Simulation summary

## Ba3SiTeS4 (Pnma)
HSEsol results
energy of formation: -1.9 eV per atom

## TaNSe (P3m1)
r²SCAN+rVV10 results
net moment: 0.0 μB per atom

## LuTeF (Cmcm)
r²SCAN+rVV10 results
net moment: 0.0 μB per atom

## NaCrF6 (R-3)
r²SCAN+U results
density: 2.88 g/cm³
energy above competing phases: -30 meV/atom

## TlOsO4 (I41/a)
r²SCAN results
net moment: 0.0 μB per atom

## NaMgBi (Pnma)
PBE results
volume: 29 Å³ per atom

## Mg7Si2O8(OH)6 (P63)
G0W0 from r²SCAN, before the exciton results
calculated band gap by G0W0, before the exciton: 8.37 eV

## Cu2Cd3P10 (R3m)
PBE results
energy of formation: -0.1 eV per atom

## B3PO3 (Amm2)
r²SCAN results
energy of formation: -1.7 eV per atom

## H2Si2CO3 (C2)
HSE06 results
calculated least direct gap: 7.31 eV
density: 2.10 g/cm³
energy above competing phases: 30 meV/atom

## LiTlCl4 (C2/m)
HSE06 results
calculated least direct gap: 3.30 eV

## olivine-type BeAl2O4
HSE06 results
calculated band gap: 8.3 eV
experimental value: band gap 9.0 eV (single crystal, 300 K, estimate from VUV reflection and luminescence excitation spectra)